1. CsBrF (space group I4/mmm, tetragonal), +0.75% biaxial strain in the (001) plane: PET-OMAD-S (machine-learned potential) volume 30 Å³ per atom
2. ordered Sn0.5Ge0.25Si0.25O2 (space group Pmmm, orthorhombic), +1.6% uniaxial strain along [100], other dimensions held: HSE06@PBE computed band gap 2.5 eV
3. ordered Hf0.25Zr0.25Ti0.5O2 (space group C222, orthorhombic): CHGNet 0.3.0 (machine-learned potential) volume 13 Å³ per atom
4. CrMoN2 (space group P3m1, trigonal), -3% uniaxial strain along [1-100]: DFT-PBE volume 9 Å³ per atom
5. MoO3-II: DFT (LDA) computed smallest direct gap 2.568 eV [measured: MoO3 (orthorhombic alpha-MoO3, Pnma): smallest direct gap = 3.2 eV (nanostructure, diffuse reflectance spectroscopy)]
6. PbSi (space group P63mc, hexagonal): DFT-PBEsol (remark: doubtful: it includes the strain energy of another functional's geometry) energy relative to the I-4m2 structure -30.38 meV/atom
7. Ru3Rh (space group P-6m2, hexagonal): DFT-r2SCAN volume 14 Å³ per atom
8. hcp Ni (space group P63/mmc, hexagonal): DFT-PBE lowest optical phonon at the zone centre (negative if imaginary) 130.8 cm⁻¹
9. Al4SbAs2P (space group P-42m): DFT-PBE density 3.494 g/cm³, mean distance to the nearest neighbour 2.473 Å, lattice constant a 5.802 Å, lattice constant c 5.796 Å, mean distance from the Al site to its 4 nearest neighbours 2.513 Å
10. ordered PtS0.2SeTe0.8 (space group P3m1, trigonal): PBE+D3(BJ) (remark: doubtful: the average over energy may be far from the value at the Fermi level itself, and can even change the other way) density of states within about 0.4 eV of the Fermi level 0.330 states/eV per atom
11. GaBN2 (space group P3m1, trigonal): SCAN hole mass (harmonic mean over directions) 0.671 m_e
12. zinc-blende CdTe (space group F-43m, cubic): DFT-PBE bulk modulus 36 GPa [measured: bulk modulus = 44.5 GPa (zincblende)]